{"compound": "LiSr2Be2N3", "space_group": "C2/c, no. 15", "method": "PBE", "cell volume per atom [Å3/atom]": 13.8}
{"compound": "RbAuAs2", "space_group": "Cmce, no. 64", "method": "r2SCAN+rVV10", "crystallographic density D_x [g/cm^3]": 6.51, "cohesive energy E_c [eV atom⁻¹]": 3.06}
{"compound": "antiperovskite Ba3SnO", "space_group": "Pm-3m, no. 221", "method": "r2SCAN+rVV10", "cell volume per atom [Å3/atom]": 32.1, "expt.": "volume = 32.34 Å³/atom (diffraction)"}
{"compound": "CuTaNbS4", "space_group": "P3m1, no. 156", "method": "r2SCAN+rVV10", "cell volume per atom [Å3/atom]": 17.7}
{"compound": "BaSi3P2Se4", "space_group": "P21", "method": "r2SCAN+rVV10", "cell volume per atom [Å3/atom]": 24.7}
{"compound": "LiMnVI6", "space_group": "P312, no. 149", "method": "r2SCAN+U+rVV10", "formation energy per atom [eV atom⁻¹]": -0.84}
{"compound": "rubidium hexafluorotantalate", "space_group": "P312, no. 149", "method": "PBE", "calculated electronic band gap [eV]": 6.56}
{"compound": "rubidium hexafluoroantimonate", "space_group": "Fm-3m, no. 225", "method": "PBE", "crystallographic density D_x [g/cm^3]": 2.47, "signed distance to the hull of all other phases (positive above) [meV per atom]": -252, "cohesive energy E_c [eV atom⁻¹]": 3.85}